Computed values

* InScN2 (space group P3m1): DFT (LDA) atomic volume 14.2 Å^3/atom
* zinc-blende boron phosphide (space group F-43m, no. 216): PET-OMAD-S (machine-learned potential) (remark: without LO-TO splitting) highest-frequency Γ mode without LO–TO splitting 791 cm^-1; vs measured: highest zone-centre phonon = 794 cm⁻¹ (zinc blende, 300 K, Raman scattering)
* B2 TiRu (space group Pm-3m): DFT (r2SCAN) electron-phonon interaction constant lambda 0.130, 300 K electron mean free path 36.99 nm
* B1 Ga1 P1 Sb1 (space group P3m1, no. 156), +1% biaxial strain in the (0001) plane: GLLB-SC directionally averaged hole effective mass (harmonic mean) 0.234 m_0